First-principles data

rhombohedral CuCs₅Sb₂ in R-3m, #166 / DFT (r2SCAN) / unit-cell edge length a: 6.474 angstrom / cell length c: 29.58 angstrom / density: 4.507 g/cm3 / average distance from each atom to its closest neighbor: 3.355 angstrom / ⟨d_NN⟩ for Sb: 2.492 angstrom
In2GaAs2Sb in P3m1, +0.8% uniaxial strain along [0001] / DFT (r2SCAN) / unit-cell edge length a: 4.315 angstrom / cell length c: 10.74 angstrom / density: 5.474 g/cm3 / average distance from each atom to its closest neighbor: 2.597 angstrom / minimum distance from Ga to its nearest neighbors: 2.469 angstrom / longest center-to-vertex distance in the Ga coordination polyhedron: 2.593 angstrom
Cu3Ir4Si2 in P-3m1 / DFT-PBEsol / lowest zone-center optical phonon frequency (negative if imaginary): 92.28 cm-1
tetragonal Ga₃La₂Sr in P4/mmm, #123 / r2SCAN+SOC / average volume per atom: 27.7 Å³/atom
Zr6Cr3Ir2Pd in Cmmm / DFT-PBEsol / K_0: 167 GPa
Ca3SnF2 in Cmcm / PET-MAD-S 1.6 (machine-learned potential) (remark: without LO-TO splitting) / highest Γ-point phonon frequency: 411 cm-1
orthorhombic Cu₂LiKBr₄ in I222, #23, +0.5% [010] uniaxial strain / DFT (r2SCAN) / E_strain: 0.031 meV/atom / uniaxial normal stress (compression negative): 0.070 GPa
MgCuAl in Imma, at 15 GPa / DFT (r2SCAN) / unit-cell edge length a: 4.906 angstrom / unit cell dimension b: 4.984 angstrom / cell length c: 6.731 angstrom / density: 4.635 g/cm3 / average distance from each atom to its closest neighbor: 2.542 angstrom / minimum distance from Al to its nearest neighbors: 2.427 angstrom
Sr3Zn4 in Immm / optB88-vdW (remark: doubtful: it includes the strain energy of another functional's geometry) / E_f: -0.30 eV/atom
tetragonal HgZnPd₂Pt₈ in I4/mmm, #139 / DFT (r2SCAN) / density: 18.31 g/cm3 / average distance from each atom to its closest neighbor: 2.779 angstrom / unit-cell edge length a: 3.961 angstrom / cell length c: 23.58 angstrom / Pd-site bond length averaged over the 12 nearest neighbours: 2.774 angstrom
tetragonal GaMn₃N in P4/mmm, #123 / AM05 (remark: not the ground state; doubtful: the cells may be in different spin or electronic states, so their differences needn't come from the stated change) / N(E) within ~0.4 eV of E_F: 0.955 states/eV per atom / max. atomic spin moment m_s: 1.676 Bohr magnetons; vs observed: GaMn3N (cubic, Pm-3m): ordered moment = 2.34 μB (for Mn, 4.2 K)
tetragonal Pd₄W in I4/m, #87 / DFT (r2SCAN) / calculated E_g: 0.00 eV
rhombohedral AuRb₂Cl in R-3m, #166 / hybrid DFT (HSE06) / calculated E_g: 3.16 eV
monoclinic Sc₂SSe₂ in C2/m, #12 / DFT (r2SCAN) / E_f: -2.06 eV/atom
monoclinic Zn₂BN₂Cl in C2/c, #15 / optB88-vdW / average volume per atom: 14.2 Å³/atom
rhombohedral AlGaIn₃As₅ in R3m, #160 / hybrid DFT (HSE06) / conduction-band effective mass: 0.05 m₀
cubic AuCs₃O in Pm-3m, #221 / WC / calculated E_g: 0.00 eV
orthorhombic PdSr₃As₄ in Immm, #71 / DFT-PBEsol / E_f: -0.90 eV/atom
trigonal Ga₂In₂PAs₃ in P3m1, #156, under 2 GPa pressure / hybrid DFT (HSE06) / calculated lowest direct band-gap energy E_dir: 0.625 eV
trigonal Zn₃CdSe₂Te₂ in P3m1, #156 / GW (G0W0@HSE06) / calculated E_g: 1.22 eV
tetragonal Pt₃Zr₃Ge₂C in I-4m2, #119 / DFT (r2SCAN) / lowest zone-center optical phonon frequency (negative if imaginary): 57.93 cm-1
wolframite-type NbScO₄ in P2/c, #13 / r2SCAN0 / calculated E_g: 6.24 eV; vs observed: band gap = 4.8 eV (monoclinic wolframite-type, powder, UV-vis diffuse reflectance)
orthorhombic Al₂GaCuIr₂Ti₃ in Amm2, #38 / DFT-PBEsol / K_0: 178 GPa
tetragonal Au₂RhLa in I4/mmm, #139 / hybrid DFT (HSE06) / lowest zone-center optical phonon frequency (negative if imaginary): 67.20 cm-1
orthorhombic MoTa₃AsP₃ in Amm2, #38 / hybrid DFT (HSE06) / calculated E_g: 0.00 eV
rhombohedral ZnCuBa₂ in R3m, #160 / DFT (r2SCAN) / N(E) within ~0.2 eV of E_F: 0.862 states/eV per atom / average electron speed at the Fermi level: 3.753 10⁵ m/s / orientationally averaged unscreened plasma frequency: 3.496 eV / ab-plane unscreened plasma frequency: 3.712 eV / intraband plasma energy for polarisation parallel to the c axis: 3.021 eV / ⟨ρλ⟩ (orientational average): 18.97 10⁻¹⁶ Ω m²
MnNi5Sn2N2 in I4/mmm / SevenNet-l3i5 (machine-learned potential) (remark: doubtful: the cell and its end members may not have kept one structure) / energy relative to the composition-weighted average of Mn₃SnN and Ni₃SnN in their Pm-3m forms: -24.50 meV/atom
Rb2SCl4IBr in I4mm / PET-MAD-S 1.6 (machine-learned potential) / average volume per atom: 30.6 Å³/atom
rhombohedral FeVO₃ in R3c, #161 / DFT-PBEsol (remark: doubtful) / K_0: 220 GPa
BaY in P63/mmc / DFT (r2SCAN) (remark: doubtful: two programs disagree under PBEsol) / resistivity ρ at 300 K: 148.0 uOhm cm
tetragonal Ga₃BaSi in I4mm, #107 / DFT-PBEsol / lowest zone-center optical phonon frequency (negative if imaginary): 92.73 cm-1 / ρ_ph(300 K) in the ab plane: 9.948 uOhm cm / phonon-induced electrical resistivity in the c direction at 300 K: 57.09 uOhm cm / electron-phonon mass enhancement parameter λ: 0.251 / electron mean free path λ (300 K): 17.23 nm
tetragonal Pb₂ClF₅ in I4mm, #107 / vdW-DF3-opt2 (remark: doubtful: it includes the strain energy of another functional's geometry) / E_f: -1.98 eV/atom